First-principles data

GGA-PBE predicts that a neutral As vacancy (site 1 of 2) in Al2AsSb (Cm) (32-atom cell, from the pure elements) has a ΔEf of 3.6 eV.

WC gives a (11-20) film of CsBiF6 (about 8 Å thick, with H for the outermost F) an electron affinity of 4.8 eV.

GGA-PBE gives a marcasite CrSb2(0 0 1) slab (7.9 Å thin film) a computed bandgap energy of 0.0 eV. Experiment gives bulk CrSb2 (Pnnm) a band gap of 0.1 eV (single crystal, activated resistivity).

GGA-PBE gives cadmium at the gold position (Cd(Au)) in L12 AuCu3 (substituted fraction x = 1/8) an average DOS within approximately ±0.4 eV of the Fermi level of 0.310 states/eV per atom.

GGA-PBEsol gives Pb substituting for Ti (next to 6 C) in Ti2CN (R-3m) (6.25% Pb) a lattice parameter a of 3.034 Å, a c lattice constant of 29.84 Å, a ⟨d⟩ from the doped site to its 6 NNs of 2.281 Å and an atomic volume change ΔΩ/Ω0 of 3.155 %.

r2SCAN+rVV10 gives a sheet of BiSbTe3 (R3m) (3 layers) (remark: doubtful) an E_vac − E_VBM of 5.1 eV.

LDA (VWN) predicts that a freestanding sheet of 2H-WTe2 (P63/mmc) (4L) has an average electron effective mass of 0.44 mₑ.

GGA-PBEsol gives a sheet of Bi3SbSeSTe4 a computed bandgap energy of 0.8 eV.

GGA-PBEsol predicts that nitrogen at the carbon position (N(C)) in Zr2CS MAX phase (substituted fraction x = 1/8) has an energy of substitution of -1.6 eV.

GGA-PBEsol gives Nb substituting for Mo in Na2MoO4 (Fd-3m) (1 in 8) a computed widest gap in the density of states around EF of 4.264 eV and a computed gap between the highest occupied and lowest unoccupied levels of 0.000 eV. When undoped Na2MoO4 (Fd-3m) is measured, the optical gap is 4.57 eV (absorption edge from [F(R)hv]^2 plot, UV-Vis diffuse reflectance).

r2SCAN+D3(BJ)-ATM gives ordered Al0.5In0.5P0.5As0.25Sb0.25 (Pmm2) a longitudinal acoustic velocity (polycrystalline average) of 5.124 km s⁻¹, a polycrystalline transverse sound velocity of 2.841 km s⁻¹ and a Debye temperature ΘD from the average sound velocity of 320.6 K.

r²SCAN predicts that an Al2GaP2As(11-20) slab (P3m1) (3.9 Å thin film) has an E_vac − E_VBM of 6.0 eV.

PBE+D3(BJ) predicts that neutral selenium on the tungsten site (Se(W)) (site 2 of 2) in TaW3Se8 (tantalum tungsten selenide) (P-6m2) (36 atoms per supercell) has a mean radial shift ⟨Δr⟩ of the defect's first neighbours (negative if inward) of 0.131 Å and a maximum host-atom displacement Δr_max of 0.189 Å.

LDA predicts that a film with its surfaces parallel to the (0001) planes of Ge3N4 (~8 Å thick, outermost N replaced by Sb) has an electron affinity of 4.7 eV.

r2SCAN+rVV10 gives neutral zirconium on the hafnium site (Zr(Hf)) in ordered Hf0.5Zr0.5S2 (P2/m) (supercell size: 24 atoms, reference: pure elements) (remark: doubtful: it includes the strain energy of another functional's geometry) a ΔEf of 0.1 eV.

LDA gives tellurium at the antimony position (Te(Sb)) (site 1 of 2) in Ga3As2Sb (P3m1) (substituted fraction x = 1/6) a computed gap between the highest occupied and lowest unoccupied levels of 0.000 eV.